With HSE03, we obtain for Sc$_{3}$Pd$_{2}$Au intermetallic (space group P4/mmm) (cell parameters taken from Sc$_{3}$Pd$_{2}$Cu) a calculated E$_{g}$ of 0.00 eV.

With HSE06 hybrid DFT, we obtain for Al1 As1 Ga1 Sb1 (space group Pmm2) (biaxially strained by -1.5% in the (001) plane, cell otherwise fixed) a calculated E$_{g}$ of 0.87 eV.

Calculations on Cd4HgS4Te (space group Imm2) (+1% biaxial strain in the (001) plane) with DD-r2SCANH+SOC yield a calculated E$_{g}$ of 1.25 eV.

Calculations on L12 Fe$_{3}$Pt (space group Pm-3m) (ε$_{biax}$ = +1.5% in the (111) plane) with DFT-LDA yield a calculated E$_{g}$ of 0.00 eV.

With r2SCAN+D3(BJ)-ATM, we obtain for Ba2CdTeO6 (space group R-3) (+2.4% biaxial strain in the (0001) plane) a calculated E$_{g}$ of 1.82 eV. Experiment gives unstrained Ba2CdTeO6 (I4/m) a band gap of 3.3 eV (powder, diffuse reflectance).

Calculations on As1 Cu1 O4 (space group I-4) with WC yield a calculated E$_{g}$ of 0.76 eV.

With PBEsol+D3(BJ), we obtain for ZnIn$_{2}$Se$_{4}$ (zinc indium selenide) (space group P-42m) a calculated E$_{g}$ of 0.86 eV. Measurements on ZnIn2Se4 (phase not stated) find a band gap of 1.82 eV (one of three discrepant reported values).

With HISS, we obtain for B-type Sc$_{2}$O$_{3}$ (uniaxially strained by -1.5% along [001]) a calculated E$_{g}$ of 6.11 eV. As measured, unstrained Sc2O3 (Ia-3) has a band gap of 6.3 eV.

With HISS, we obtain for Mg$_{2}$Sc$_{6}$N (magnesium scandium nitride) (space group Fm-3m) a calculated E$_{g}$ of 0.00 eV.

Calculations on Ag1 Br1 Cl1 (space group P2$_{1}$/m) with DFT-LDA yield a calculated E$_{g}$ of 0.00 eV.

With HSE06 hybrid DFT, we obtain for Sc4 Se3 Si1 (space group I4/mmm) (uniaxially strained by +2% along [100], zero transverse strain) a calculated E$_{g}$ of 0.00 eV.

Calculations on YScInN$_{3}$ (yttrium scandium indium nitride) (space group I4mm) (ε$_{biax}$ = +0.8% in the (001) plane) with HLE17 yield a calculated E$_{g}$ of 1.13 eV.

With HSE06 hybrid DFT, we obtain for Ag4LaY (space group F-43m) a calculated E$_{g}$ of 0.00 eV.

With vdW-DF2, we obtain for Ti$_{5}$Pt$_{3}$ intermetallic (space group P4/mmm) a calculated E$_{g}$ of 0.00 eV.

With r2SCAN meta-GGA, we obtain for Cl2 Hg1 Sb2 Se2 (space group C2/m) (ε$_{biax}$ = +2.4% in the (001) plane) a calculated E$_{g}$ of 1.14 eV.

With MGGAC, we obtain for Au$_{3}$Ag$_{2}$ intermetallic (space group C2/m) (ε$_{biax}$ = +2.4% in the (001) plane) a calculated E$_{g}$ of 0.00 eV.

Calculations on tetragonal BaWO$_{4}$ (under 1.5 GPa) with HSE03+SOC yield a calculated E$_{g}$ of 6.02 eV.

With PBE0-1/3, we obtain for Cl1 Ge1 I1 (space group Pnma) a calculated E$_{g}$ of 4.39 eV.

Calculations on MgAl$_{2}$Se$_{4}$ (magnesium aluminum selenide) (space group I-42m) (ε$_{biax}$ = +3% in the (001) plane) with DD-r2SCANH yield a calculated E$_{g}$ of 3.64 eV.

Calculations on Y2Zr2Ir4AlGa (space group C222) with HSE06 hybrid DFT yield a calculated E$_{g}$ of 0.00 eV.

With PBEsol0, we obtain for ordered BeS$_{0.5}$Se$_{0.5}$ (space group P-4m2) (ε$_{biax}$ = -1% in the (100) plane) a calculated E$_{g}$ of 3.94 eV.

Calculations on AuCu$_{4}$In intermetallic (space group F-43m) with HSE06 hybrid DFT yield a calculated E$_{g}$ of 0.00 eV.

With HSE06 hybrid DFT, we obtain for SnAs (space group P63/mmc) a calculated E$_{g}$ of 0.00 eV.

With HSEsol, we obtain for AlB2P2As (space group I-4m2) (+2% biaxial strain in the (001) plane, other dimensions held) a calculated E$_{g}$ of 1.36 eV.

Calculations on Zr$_{4}$RuPd intermetallic (space group P4/mmm) with r2SCAN+rVV10 yield a calculated E$_{g}$ of 0.00 eV.

With TASK, we obtain for ordered Hf$_{0.5}$Zr$_{0.5}$Hg (space group P4mm) a calculated E$_{g}$ of 0.00 eV.

With HSE06 hybrid DFT, we obtain for MgHgSn$_{2}$As$_{4}$ (magnesium mercury tin arsenide) (space group I-4) a calculated E$_{g}$ of 0.43 eV.

With r2SCAN+D3(BJ), we obtain for Hf1 Se2 Te2 Ti1 (space group P2/m) (uniaxially strained by +1% along [010]) a calculated E$_{g}$ of 0.00 eV.

With AM05, we obtain for MgZn3S2Te2 (space group C2) (-0.8% uniaxial strain along [100]) a calculated E$_{g}$ of 1.59 eV.

Calculations on HfTi2N2 (space group Immm) (at 10 GPa) with HISS yield a calculated E$_{g}$ of 0.00 eV.

With HISS, we obtain for Nb2W (space group P-3m1) a calculated E$_{g}$ of 0.00 eV.

With TPSS, we obtain for C1 N1 Nb1 Ta1 (space group P-6m2) a calculated E$_{g}$ of 0.00 eV.